First-principles data

| Formula | Space group | Theory | Result | lab value |
|---|---|---|---|---|
| Ti8Pt7Al15 | Imm2, no. 44 | r2SCAN meta-GGA | 3d-projected electron count per Ti site in the occupied bands 3.0; centre of gravity of the occupied Ti 3d states with respect to the Fermi energy -1.94 eV; 5d-projected electron count per Pt site in the occupied bands 8.9; centre of gravity of the occupied Pt 5d states with respect to the Fermi energy -5.05 eV; 3p-projected electron count per Al site in the occupied bands 2.3; centre of gravity of the occupied Al 3p states with respect to the Fermi energy -4.16 eV | - |
| Rb2KRuO4 | C2, no. 5 | r2SCAN meta-GGA | minimum Ru–O interatomic distance 1.83 angstrom; minimum K–O interatomic distance 2.59 angstrom; minimum Rb–O interatomic distance 2.75 angstrom | - |
| C11H12O6 | P-1 | r2SCAN+rVV10 | shear modulus G 6.5 GPa; modulus of elasticity in tension 16.8 GPa; Poisson's ratio σ 0.30; density ρ 1.58 g/cm^3; bulk modulus B 13.0 GPa; universal anisotropy index A^U 5.5 | - |
| SiBPN4 | R3, no. 146 | r2SCAN meta-GGA | enthalpy of formation -0.96 eV atom⁻¹ | - |
| Ba2Ag3AuIn4 | P-4m2, no. 115 | r2SCAN meta-GGA | 5p-projected electron count per Ba site in the occupied bands 6.0; centre of gravity of the occupied Ba 5p states with respect to the Fermi energy -13.80 eV; 4d-projected electron count per Ag site in the occupied bands 9.8; centre of gravity of the occupied Ag 4d states with respect to the Fermi energy -5.00 eV; 5d-projected electron count per Au site in the occupied bands 9.7; centre of gravity of the occupied Au 5d states with respect to the Fermi energy -4.59 eV | - |
| CuFeAlS4 | P4122, no. 91 | r2SCAN meta-GGA | average Bader charge of Cu 0.61 e; average Bader charge of Fe 1.11 e; average Bader charge of Al 2.36 e; average Bader charge of S -1.02 e | - |
| Ba10MgMn6O24F2 | P1, no. 1 | r2SCAN+U | effective mass of electrons 18.00 m_0 | - |
| HgPdBr6 | C2/m | r2SCAN+rVV10 | effective mass of electrons 1.10 m_0 | - |
| Fr2PbI2Cl2 | I4/mmm, no. 139 | r2SCAN+rVV10 | E(VB) − E(VB−1) 0.61 eV | - |
| C15H11NO | P-1, no. 2 | r2SCAN+rVV10 | elastic constant C24 2.5 GPa; elastic constant C25 0.4 GPa; elastic constant C26 -6.9 GPa; elastic constant C34 -2.5 GPa; elastic constant C35 -3.3 GPa; elastic constant C36 1.9 GPa | - |
| LiBa3Ru2O9 | Cmcm | r2SCAN meta-GGA | atomic volume 13.7 A^3/atom | LiBa3Ru2O9 (P63/mmc): volume = 13.65 Å³/atom (293 K, diffraction) |
| C10H10BrNS | P-1, no. 2 | r2SCAN+rVV10 shifted to the HSE06 gap | n(589 nm) at 19° from the a axis 1.64; refractive index n for 589 nm light polarised at 6° to the c axis 1.98; refractive index at 589 nm in a direction 43° from the b axis 2.10 | - |
| Gd2GeI2 | P-3m1, no. 164 | r2SCAN+rVV10 shifted to the HSE06 gap | static refractive index n(0) 3.42; ε_inf 11.7; real part of the complex refractive index at 589 nm 2.55; birefringence in the long-wavelength limit 0.860; double refraction for 589 nm light 1.367; energy at which direct absorption first reaches 1 per micrometre 0.79 eV | - |
| NbCo4Zn | F-43m, no. 216 | r2SCAN meta-GGA | niobium 4d density of states at the Fermi energy per eV per niobium atom 0.96; cobalt 3d density of states at the Fermi energy per eV per cobalt atom 1.28; zinc 3d density of states at the Fermi energy per eV per zinc atom 0.016 | - |
| Sc3Sb2P | Fddd, no. 70 | r2SCAN meta-GGA | atomic volume 23.1 A^3/atom | - |
| KYbP2O7 | P21/c, no. 14 | r2SCAN meta-GGA | formation energy relative to the convex hull 0.0 meV per atom; cohesive energy per atom 5.48 eV atom⁻¹; density ρ 3.82 g/cm^3; formation energy with SOC -2.810 eV atom⁻¹ | - |
| BaCrF4 | I4/mcm | r2SCAN+U | net magnetization 0.67 μB/atom | - |
| Sr7Al4Ge9 | Fmm2 | r2SCAN meta-GGA | resistivity × MFP, worst axis 125 ×10⁻¹⁶ Ω m² | - |
| Ta10Ga6B | P-31m, no. 162 | r2SCAN meta-GGA | real part of the dielectric constant at a wavelength of 633 nm 6.6; imaginary part of the dielectric constant at a wavelength of 633 nm 24 | - |
| K4SiO4 | P21/c, no. 14 | r2SCAN meta-GGA | formation energy relative to the convex hull 0.0 meV per atom; cohesive energy per atom 4.37 eV atom⁻¹; density ρ 2.62 g/cm^3 | - |
| Sr5Zn2Sn | I4/mcm, no. 140 | r2SCAN meta-GGA | shear modulus G 12.6 GPa; modulus of elasticity in tension 32.3 GPa; Poisson's ratio σ 0.29; density ρ 3.95 g/cm^3; bulk modulus B 25.4 GPa; universal anisotropy index A^U 1.2 | - |
| Mg4IrPdGe2 | P-6m2 | r2SCAN meta-GGA | real part of the dielectric constant at a wavelength of 633 nm 2.5; imaginary part of the dielectric constant at a wavelength of 633 nm 21 | - |
| C10H8ClNO | P-1, no. 2 | r2SCAN+rVV10 | 2p-projected electron count per N site in the occupied bands 3.5; centre of gravity of the occupied N 2p states with respect to the top of the valence band -3.75 eV; 3p-projected electron count per Cl site in the occupied bands 5.1; centre of gravity of the occupied Cl 3p states with respect to the top of the valence band -3.16 eV | - |
| Pd8InSe2 | Cm, no. 8 | r2SCAN meta-GGA | ħω_p 2.78 eV; RMS Fermi velocity 3.27 ×10⁵ m/s; product of resistivity and mean free path 22.1 ×10⁻¹⁶ Ω m²; smallest principal plasma frequency 2.55 eV; largest intraband plasma frequency 3.09 eV; ρλ along the most favorable axis 18.9 ×10⁻¹⁶ Ω m² | - |